DFT results

rev-vdW-DF2 predicts that In2B3N5 in No. 42 has a volume of 11.5 Å³/atom.
PET-OMAD-S (machine-learned potential) gives ordered Cd0.4Hg0.6S0.6Se0.4 in No. 160 a volume of 26.4 Å³/atom.
DFT (PBEsol) gives Ba2SrHf3O9 in Cmmm (at 20 GPa) a volume of 12.9 Å³/atom.
DFT-LDA gives Li2BiSbO6 in No. 83 a volume of 11.7 Å³/atom.
DFT (PBEsol) gives rutile GeO2 in No. 136 ([001] axis strained uniaxially by -3.6%) a volume of 9.3 Å³/atom. When unstrained GeO2 (P42/mnm) is measured, the volume is 9.26 Å³/atom (diffraction).
PET-OMat-S (machine-learned potential) gives austenite (Fe) (remark: not the ground state) a volume of 10.3 Å³/atom. In experiments on Fe (Fm-3m), the volume is 11.58 Å³/atom (diffraction).
PET-OMAD-S (machine-learned potential) predicts that Hf2TiN3 in No. 164 (+3% (0001) biaxial strain) has a volume of 11.1 Å³/atom.
PET-MAD-S 1.6 (machine-learned potential) predicts that MgSnSb2 in R3m has a volume of 34.8 Å³/atom.
DFT (PBEsol) gives TaSi2CGe2 in P3m1 (at 12 GPa) (remark: doubtful: the cells may differ in a second way, such as a distortion that only some of them made, so their differences needn't come from the stated change) a volume of 14.1 Å³/atom.
r2SCAN+D3(BJ) predicts that Ga2AlBAs4 in No. 156 ([1-100] axis strained uniaxially by -1.5%) has a volume of 20.1 Å³/atom.
PET-MAD-S 1.6 (machine-learned potential) gives Zr4CN3 in No. 221 (+2.4% (001) biaxial strain) a volume of 12.9 Å³/atom.
PET-OMAD-S (machine-learned potential) gives In2Ga2Sb3P in R3m a volume of 29.1 Å³/atom.
r2SCAN meta-GGA predicts that BaSi2 in R-3m has a volume of 26.5 Å³/atom. As measured, BaSi2 (P-3m1) has a volume of 25.20 Å³/atom (diffraction).
DFT (PBE) gives SiO2 in No. 180 a volume of 14.0 Å³/atom. Experiment gives SiO2 (P6222) a volume of 13.23 Å³/atom (diffraction).
DFT (PBEsol) gives AgCuBr2 in No. 166 a volume of 20.4 Å³/atom.
CHGNet 0.3.0 (machine-learned potential) predicts that rock-salt LaAs in No. 225 (-2.4% (001) biaxial strain) has a volume of 28.5 Å³/atom. Measurements on unstrained LaAs (Fm-3m) find a volume of 28.72 Å³/atom (diffraction).
DFT (PBE) predicts that VO2(B) has a volume of 11.4 Å³/atom. Experiment gives VO2 (C2/m) a volume of 11.42 Å³/atom (diffraction).
DFT (PBE) gives Ba3Co4Ge16 in No. 139 a volume of 20.1 Å³/atom.
SevenNet-0 (machine-learned potential) gives skutterudite IrSb3 a volume of 25.9 Å³/atom. Experimentally, IrSb3 (Im-3) has a volume of 24.73 Å³/atom (diffraction).
DFT (PBEsol) predicts that Ti4PdPt3Si4 in No. 215 has a volume of 16.5 Å³/atom.
vdW-DF-C09 predicts that ordered In0.5Ga0.5As0.5P0.5 in No. 8 has a volume of 24.6 Å³/atom.
MEAM (force field) predicts that Mn5Fe3 in No. 139 has a volume of 12.2 Å³/atom.
DFT (PBEsol) gives Ti2TaVGe2Si6 in No. 5 ([010] axis strained uniaxially by -1%) a volume of 13.9 Å³/atom.
PBE+D3(BJ) gives ordered SbTeCl0.5I0.5 in No. 156 a volume of 32.8 Å³/atom.
PET-OMat-S (machine-learned potential) gives Cu2CoSnSe4 in Fmm2 a volume of 23.2 Å³/atom. Experimentally, Cu2CoSnSe4 (I-42m) has a volume of 22.72 Å³/atom (diffraction).
DFT-LDA gives ZnSnN2 in No. 166 a volume of 10.7 Å³/atom.
SevenNet-0+D3(BJ) (machine-learned potential) gives ordered Ba0.5Sr0.5TiO3 in No. 8 ([010] axis strained uniaxially by -1%) a volume of 12.5 Å³/atom.
PET-OMat-S (machine-learned potential) gives BaNi2P2 in No. 139 (+2% (001) biaxial strain) a volume of 18.9 Å³/atom.
DFT (PBEsol) predicts that FePd in No. 194 (-2% (0001) biaxial strain) has a volume of 12.9 Å³/atom.
DFT-LDA gives ordered In0.5Ga0.5Se in No. 164 a volume of 26.0 Å³/atom.
DFT-LDA gives ordered Mg0.75Zn0.25O in No. 123 a volume of 9.2 Å³/atom.
DFT (PBEsol) gives MgSb2TiS6 in No. 146 a volume of 21.6 Å³/atom.